{"formula": "FeCo6Ni2", "case": "(001)-cut slab, ca. 10 Å thick, in the ordered crystal's own setting", "xc": "DFT-PBEsol", "lattice constant a [Å]": 2.450, "lattice constant b [Å]": 7.353, "mean distance to the nearest neighbour [Å]": 2.417, "height between the outermost atoms [Å]": 8.648}
{"formula": "Al8N7P", "sg": "Cm", "case": "Se_N defect (site 1 of 7), 1 of 14 replaced", "xc": "DFT-r2SCAN", "lattice constant a [Å]": 21.77, "lattice constant b [Å]": 3.248, "lattice constant c [Å]": 5.658, "mean distance from the doped site to its 4 nearest neighbours [Å]": 2.346, "change in volume per atom [%]": 5.476}
{"formula": "AgF (argentous fluoride)", "sg": "P63/mmc", "xc": "DFT-r2SCAN", "lattice constant a [Å]": 3.155, "lattice constant c [Å]": 6.577}
{"formula": "2H-gallium monophosphide", "xc": "DFT-HSE06", "lattice constant a [Å]": 3.853, "lattice constant c [Å]": 6.347, "expt.": "GaP (P63mc): a = 3.839, c = 6.34 Å (nanostructure, powder X-ray diffraction)"}
{"formula": "Sr2PtAuN", "sg": "P4/mmm", "xc": "DFT-r2SCAN", "lattice constant a [Å]": 5.388, "lattice constant c [Å]": 3.848}
{"formula": "Cd5ZnS6", "sg": "R3", "case": "I_S defect (site 4 of 4), 1 of 12 replaced", "xc": "DFT-r2SCAN", "lattice constant a [Å]": 7.196, "lattice constant c [Å]": 20.60, "mean distance from the doped site to its 4 nearest neighbours [Å]": 2.994, "change in volume per atom [%]": 5.328}
{"formula": "ordered Zr0.375Ti0.625N", "sg": "R-3m", "case": "O_N defect (site 1 of 4), dopant: O, 12.5%", "xc": "DFT-r2SCAN", "lattice constant a [Å]": 3.086, "lattice constant c [Å]": 60.95, "mean distance from the doped site to its 6 nearest neighbours [Å]": 2.280, "change in volume per atom [%]": 0.204}
{"formula": "La6GeTe5", "sg": "C2/m", "case": "Br_Te defect (site 3 of 3), 1 of 15 replaced", "xc": "DFT-r2SCAN", "lattice constant a [Å]": 7.895, "lattice constant b [Å]": 13.71, "lattice constant c [Å]": 7.917, "mean distance from the doped site to its 6 nearest neighbours [Å]": 3.334, "change in volume per atom [%]": -0.562}
{"formula": "ScZr2As", "sg": "Cmcm", "case": "Sb_As defect, 1 of 6 replaced", "xc": "DFT-r2SCAN", "lattice constant a [Å]": 3.626, "lattice constant b [Å]": 10.70, "lattice constant c [Å]": 8.843, "mean distance from the doped site to its 9 nearest neighbours [Å]": 2.938, "change in volume per atom [%]": 1.918}
{"formula": "Co5Ni", "sg": "Pm", "xc": "DFT-r2SCAN", "lattice constant a [Å]": 2.469, "lattice constant b [Å]": 3.999, "lattice constant c [Å]": 6.571, "density [g/cm³]": 9.206, "mean distance to the nearest neighbour [Å]": 2.453, "mean distance from Ni to its 12 nearest neighbours [Å]": 2.466}
{"formula": "Co5Al6", "sg": "C2/m", "case": "Cd_Al defect (12-fold site), 1 of 18 replaced", "xc": "DFT-r2SCAN", "lattice constant a [Å]": 6.883, "lattice constant b [Å]": 12.09, "lattice constant c [Å]": 4.004, "mean distance from the doped site to its 12 nearest neighbours [Å]": 2.696, "change in volume per atom [%]": 1.527}
{"formula": "FeAsO4 (iron(III) arsenate)", "sg": "Pmn21", "xc": "DFT-r2SCAN", "remark": "not the ground state", "lattice constant a [Å]": 5.812, "lattice constant b [Å]": 4.897, "lattice constant c [Å]": 4.698, "density [g/cm³]": 4.837, "mean distance to the nearest neighbour [Å]": 1.737, "shortest distance between two atoms [Å]": 1.670, "expt.": "FeAsO4 (monoclinic, P21/c): density 4.32 g/cm³ (single crystal, specific gravity)"}
{"formula": "ordered Sn0.125Ge0.875", "sg": "R3", "xc": "DFT-r2SCAN", "lattice constant a [Å]": 10.14, "lattice constant c [Å]": 6.037}
{"formula": "BeZn3S4", "sg": "Fmm2", "xc": "DFT-HSE06", "remark": "doubtful: a label or description may not fit the structure that was computed", "lattice constant a [Å]": 7.468, "lattice constant b [Å]": 7.468}
{"formula": "AgBi3O4Br2", "sg": "Amm2", "case": "Ge_Bi defect (site 2 of 3), 1 of 9 replaced", "xc": "DFT-HSE06", "lattice constant a [Å]": 5.522, "lattice constant b [Å]": 5.538, "lattice constant c [Å]": 12.70, "mean distance from the doped site to its 4 nearest neighbours [Å]": 1.904, "change in volume per atom [%]": -1.236}
{"formula": "VCo6Ge6", "sg": "P6/mmm", "xc": "DFT-PBEsol", "lattice constant a [Å]": 4.932, "lattice constant c [Å]": 7.612, "density [g/cm³]": 8.700, "mean distance to the nearest neighbour [Å]": 2.403, "shortest distance between two atoms [Å]": 2.368}